Computed values

AgCuIn2Te4 (I-4) / HSE06 / calculated Eg: 0.92 eV
Cd2Hg2S3Se (Pm), -2.25% (010) biaxial strain, out-of-plane dimension fixed / PBEsol0 / calculated Eg: 1.58 eV
NbNi2 (P6_3/mmc) / PBEsol / formation energy from the elements: -0.22 eV/atom
RuOCl2 (Immm), under 4 GPa pressure / r2SCAN+rVV10 / DOS within ~0.2 eV of EF: 0.238 states/eV per atom / Fermi-surface average of vF: 7.377 10⁵ m/s
dipotassium disulfide (P6_3/mmc), initialized in the wurtzite phase / PBEsol / V/N: 39.6 Å^3/atom
Nb5Pb (Cmmm) / HSE06 / Debye temperature from elastic constants: 308.3 K
Sn5Pb4Si3 (P3m1), +3% biaxial strain in the (11-20) plane / PBEsol / V/N: 33.8 Å^3/atom
C34H42N6NiS4 (P-1) / LDA (remark: doubtful: the cell isn't fully relaxed) / V/N: 9.2 Å^3/atom [experiment: volume 10.96 Å³/atom (296 K, diffraction)]
PrPtPdAl (P6_3mc) / PET-OMat-S (machine-learned potential) / bulk modulus: 98 GPa
AuSnSb (P4/nmm) / HSE06 (remark: doubtful: it includes the strain energy of another functional's geometry) / energy difference ΔE with respect to the F-43m ordered configuration: 25.41 meV per atom
Mg4Nb2Se9 (P6_3/m) / TM (remark: doubtful) / electron effective mass m*: 0.47 m0
C24H12B2N4S4 (P-1), under 1 GPa pressure / r2SCAN+D3(BJ) / lowest zone-center optical phonon frequency (negative if imaginary): 38.52 1/cm
LaScAl2O6 (P4/mmm), sheared by +1.5% between the [100] and [001] axes / mBJ / hole effective mass (harmonic mean over directions): 0.898 m0
Ga3AlSe3S (P3m1), under 4.5 GPa pressure / r2SCAN+rVV10 / median ħω of optical transitions: 5.508 eV
Na3CrCl6 (P-31c) / PBEsol / formation energy from the elements: -1.58 eV/atom [experiment: formation enthalpy -1.803 eV/atom]
anatase-type zirconia / HSE06 / calculated Eg^dir: 5.827 eV [experiment: ZrO2 (monoclinic, P21/c): smallest direct gap 5.3 eV (electron energy loss spectroscopy)]